Calculated properties

According to SevenNet-0 (machine-learned potential), InBaF3 (space group No. 221) has an elastic stiffness constant C11 of 52.27 GPa, an elastic stiffness constant C12 of 25.00 GPa and an elastic stiffness constant C44 of -2.70 GPa.
According to DFT-PBE, Ga2AlB3N6 (space group No. 156) has an average electron effective mass of 0.61 mₑ.
According to PBE0@PBE, HfZr3O8 (space group No. 12) (-4.5% uniaxial strain along [010], other dimensions held) has a calculated Eg^dir of 6.357 eV.
At the DFT-PBEsol level, Mg3Zn4O7 (space group No. 160) (R3m order with 43% unlike pairs) shows a density of 4.466 g/cm3, an average nearest-neighbor distance of 1.970 Å, a length of lattice vector a of 3.233 Å and a c of 55.01 Å.
According to DFT-PBEsol, RbBe2BO3F2 (space group No. 155) (-3% uniaxial strain along [0001], other dimensions held) has an average electron effective mass of 0.54 mₑ.
At the DFT-r2SCAN level, LaLuSi2O7 (space group No. 5) shows a volume of 13 Å³/atom.
At the DFT-PBEsol level, BaSrMo2O6 (space group No. 225) shows a volume of 13 Å³/atom.
According to DFT-PBEsol, CuAu2In3 (space group No. 156) has a calculated Eg of 0.0 eV.
According to DFT-PBEsol, Li3CuB4C4 (space group No. 10) (+3% uniaxial strain along [001]) has an E_strain of 0.430 meV per atom and a uniaxial stress (tension positive) of 1.330 GPa.
According to DFT-PBE, Cd2LiGe (space group No. 216) has a near-Fermi-level density of states (DOS, window half-width ≈ 0.2 eV) of 0.438 states/eV per atom and a mean carrier speed at the Fermi energy of 8.843 10⁵ m/s.
At the DFT-PBEsol level, K2Na2OI2 (space group No. 139) (at 1 GPa) shows a length of lattice vector a of 5.128 Å, a c of 15.37 Å, a density of 3.239 g/cm3, an average nearest-neighbor distance of 2.553 Å, a minimum distance from I to its nearest neighbors of 3.044 Å and a longest I–X distance (X = first-shell neighbor) of 3.044 Å.
According to DFT (LDA), Mg3Hg3Zn2Se8 (space group No. 35) has a hole effective mass mh* harmonically averaged over directions of 0.215 mₑ.
According to DFT-PBEsol, Al8C4S3O (space group No. 160) (+1.5% biaxial strain in the (0001) plane) has a calculated Eg of 0.3 eV.
According to DFT-PBE, YVB4 (space group No. 47) has a calculated Eg of 0.0 eV.
According to DFT-r2SCAN, Ni2Cu5 (space group No. 166) (+1.2% biaxial strain in the (0001) plane) has a near-Fermi-level density of states (DOS, window half-width ≈ 0.2 eV) of 0.518 states/eV per atom.
According to DFT-PBEsol, SnSi5C6 (space group No. 5) (at 10 GPa) has an average electron effective mass of 0.29 mₑ.
According to DFT-PBEsol, NaCl-type BaS (+1.5% biaxial strain in the (001) plane) has a volume of 33 Å³/atom. Measurements on unstrained BaS (Fm-3m) find a volume of 32.58 Å³/atom (diffraction).
At the SevenNet-0 (machine-learned potential) level, FeCoF4 (space group Cmmm) (-1.6% uniaxial strain along [010]) shows an E_strain of 0.955 meV per atom and a uniaxial stress (tension positive) of -1.549 GPa.
At the DFT-PBE level, YBaCuMnO5 (space group P4mm) (remark: doubtful: it includes the strain energy of another functional's geometry) shows a formation energy of -2.2 eV atom⁻¹.
At the DFT-PBEsol level, InB3As4 (space group No. 215) shows a density of 5.472 g/cm3, an average nearest-neighbor distance of 2.197 Å, a length of lattice vector a of 5.138 Å and a ⟨d⟩ from the As site to its 3 NNs of 2.162 Å.
At the EAM (force field) level, Cu3Al5 (space group No. 6) (+2% uniaxial strain along [100]) shows a volume of 15 Å³/atom.
According to PET-OMat-S (machine-learned potential), AgCu2AuSn2 (space group No. 107) (remark: without LO-TO splitting) has an ω_max(Γ) of 167 cm^-1.
According to MACE-MPA-0 (machine-learned potential), NaLiNb2Se6 (space group R32) has a volume of 24 Å³/atom.
According to DFT-PBE, Ga3AlN3Sb (space group No. 156) has a near-Fermi-level density of states (DOS, window half-width ≈ 0.2 eV) of 0.161 states/eV per atom.
According to PET-OMat-S (machine-learned potential), hcp Mg (space group P63/mmc) (started as hcp) has a modulus of rigidity (Hill average) of 19.68 GPa, a Young's modulus (Voigt–Reuss–Hill average) of 48.83 GPa, an elastic stiffness constant C11 of 59.50 GPa, an elastic stiffness constant C12 of 19.11 GPa, an elastic stiffness constant C13 of 17.30 GPa and an elastic stiffness constant C33 of 56.54 GPa. Measurements on Mg (P63/mmc) find a shear modulus of 17 GPa (hcp), a Young's modulus of 44.7 GPa (isotropic), a C11 of 59.7 GPa (hexagonal, single crystal, 293 K, ultrasonic), a C12 of 26.12 GPa (hexagonal, single crystal, 298 K), a C13 of 21.7 GPa (hexagonal, single crystal, 293 K, ultrasonic) and a C33 of 61.5 GPa (hexagonal, single crystal, 298 K, adiabatic).
According to PBE+U, Ag3FeP2O8 (space group No. 12) has a formation energy of -1.8 eV atom⁻¹.
According to PBE+U, Gd3Ru6B2Sn2 (space group No. 189) has a volume of 18 Å³/atom.
At the DFT (LDA) level, CsRbSCl6 (space group No. 129) shows an average electron effective mass of 0.56 mₑ.
At the HSE06@PBE level, Hf2ZrS6 (space group R-3) shows a calculated Eg^dir of 2.443 eV.
According to PET-OMat-S (machine-learned potential), Na2CdHfO4 (space group No. 119) (at 3 GPa) has a volume of 13 Å³/atom.
At the DFT-PBEsol level, normal spinel MgAl2O4 shows a formation energy of -3.1 eV atom⁻¹. In experiments on MgAl2O4 (Fd-3m), the formation enthalpy is -2299.9 kJ/mol (spinel).
At the DFT-PBE level, Cs6Cr2O5 (space group Cm) (-0.5% uniaxial strain along [100]) shows a longest Cr–X distance (X = first-shell neighbor) of 1.853 Å and a mean transverse strain ε_trans of 0.216 %.